Task: estimate the r2SCAN result for RuPtPdNi (space group No. 47) (lattice fixed to that of FePtPdNi).
Answer: net moment 0.70 μB per atom

Task: estimate the PBE result for Sr2HfRuO6 (space group No. 87) ((001) in-plane biaxial strain of +1%).
Answer: net moment 0.20 μB per atom

Task: estimate the LDA result for K3MoF6 (space group Fm-3m).
Answer: net moment 0.30 μB per atom

Task: estimate the PBEsol result for a sheet of Mg3CuCl8 (+1.6% biaxial strain in its plane).
Answer: net moment 0.08 μB per atom

Task: estimate the r2SCAN result for In2CrMnO6 (space group P21/c).
Answer: net moment 0.70 μB per atom

Q: What does HSE06 give for SrPbCrNbO6 (space group No. 216) ((001) in-plane biaxial strain of -2.25%)?
A: The net moment is 0.30 μB per atom.

Task: estimate the PBE result for Ba2HfMnO6 (space group No. 123) (lattice fixed to that of Ba2TiMnO6).
Answer: net moment 0.30 μB per atom

Task: estimate the PBE result for C14 Laves phase Fe2Ta.
Answer: net moment 0.70 μB per atom

Q: What does vdW-DF-cx give for VSSe (space group P3m1) (+2% biaxial strain in the (0001) plane)?
A: The net moment is 0.26 μB per atom.

Task: estimate the revTPSS result for FeCoPdAu (space group No. 47).
Answer: net moment 1.32 μB per atom

Q: What does AM05 give for FePd (iron palladium) (space group No. 166)?
A: The net moment is 1.58 μB per atom.
When Fe0.5Pd0.5 (alloy, Fm-3m) is measured, the saturation moment per atom is 1.604 μB.

Task: estimate the PBEsol result for ZnCoF4 (space group Cmmm).
Answer: net moment 0.50 μB per atom

Task: estimate the PBE result for MnFeSb (space group No. 129).
Answer: net moment 0.00 μB per atom

Q: What does SCAN give for Ni3Au3InSn (space group Pmm2)?
A: The net moment is 0.17 μB per atom.

Task: estimate the LAK result for MgGe2TiTe5 (space group P3m1).
Answer: net moment 0.03 μB per atom

Task: estimate the PBE result for Ba2MnS3 (space group No. 174) (lattice fixed to that of Ba2CuS3).
Answer: net moment 0.83 μB per atom

Task: estimate the r2SCAN result for Rb2Mn4O9 (space group No. 84).
Answer: net moment 0.80 μB per atom

Q: What does LDA give for Sr4V3O10 (space group I4/mmm) (+1% biaxial strain in the (001) plane)?
A: The net moment is 0.03 μB per atom.

Q: What does PBE give for HfVO4 (space group Cmmm) (-1% uniaxial strain along [001])?
A: The net moment is 0.17 μB per atom.

Task: estimate the r2SCAN result for CoTi2O4 (space group Fd-3m).
Answer: net moment 0.14 μB per atom

Task: estimate the PW91 result for Co2CuAl (space group P4/mmm).
Answer: net moment 0.32 μB per atom

Q: What does r2SCAN give for MnV (space group No. 187)?
A: The net moment is 1.30 μB per atom.

Q: What does WC give for AgFeMnO4 (space group No. 74) (remark: not the ground state)?
A: The net moment is 1.00 μB per atom.

Q: What does r2SCAN give for CsCo2Ta3O10 (space group No. 123)?
A: The net moment is 0.38 μB per atom.

Q: What does PBEsol give for CoNi2Cu (space group No. 10)?
A: The net moment is 0.66 μB per atom.

Q: What does r2SCAN give for Li6VMn2F18 (space group No. 150)?
A: The net moment is 0.26 μB per atom.

Q: What does PBE give for Lu3PtNi3Cd8 (space group No. 225)?
A: The net moment is 0.00 μB per atom.

Task: estimate the PBE result for CrSn2 (space group No. 70) (remark: not the ground state).
Answer: net moment 0.44 μB per atom

Q: What does HSEsol give for Fe3TeO6 (space group No. 146)?
A: The net moment is 0.40 μB per atom.

Task: estimate the PBEsol result for Heusler FeCo2In (space group Fm-3m) (at 9 GPa).
Answer: net moment 1.26 μB per atom

Q: What does vdW-DF-cx give for ScFe3O6 (space group No. 146)?
A: The net moment is 0.50 μB per atom.

Task: estimate the PBEsol result for Cr3MnSi4 (space group No. 146) (remark: doubtful).
Answer: net moment 0.21 μB per atom